- ZrIrSi (Pnma): r²SCAN lattice constant a 6.568 Å, lattice constant b 3.962 Å, lattice constant c 7.395 Å, density 10.75 g/cm³, mean distance to the nearest neighbour 2.566 Å, shortest distance between two atoms 2.444 Å [observed: a = 6.557, b = 3.942, c = 7.413 Å (orthorhombic Co2Si-type, Pnma setting, powder X-ray diffraction, on the paper's own axes)]
- CoNiCu (P4mm), neutral Cu-on-Co antisite (next to 4 Co, 4 Cu and 4 Ni), 54-atom cell: GGA-PBEsol density of states within about 0.4 eV of the Fermi level 1.159 states/eV per atom, spin polarisation near the Fermi level -60.59 %, net spin moment of the cell 37.83 μB, largest spin moment on one atom 1.685 μB
- K2PtSb2 (Cmcm): GGA-PBEsol lowest optical phonon at the zone centre (negative if imaginary) -29.61 cm⁻¹
- HNiOF (R3m), neutral Ni vacancy, 28-atom cell: r²SCAN mean outward shift of the defect site's first shell of neighbours 0.191 Å, largest shift of a host atom 0.292 Å
- AgCu2TiS4 (I-42m), selenium replacing sulfur, 1 out of 16: r²SCAN+rVV10+SOC (remark: doubtful: it includes the strain energy of another functional's geometry) substitution energy 0.43 eV
- Sr2Nb2O7 (C2/m): r²SCAN+D3(BJ) (remark: doubtful) electron effective mass 2.26 m_e
- ZrI3 (P-31m), neutral iodine vacancy defect, periodic cell with 24 atoms: TASK (remark: doubtful: a missing or small moment may come from starting with too little spin, or none) computed gap between filled and empty levels 0.000 eV
- CdHg2Te3 (Pmm2), neutral Hg interstitial, 24-atom cell, from the pure elements: r²SCAN-L (remark: doubtful: it includes the strain energy of another functional's geometry) formation energy 1.46 eV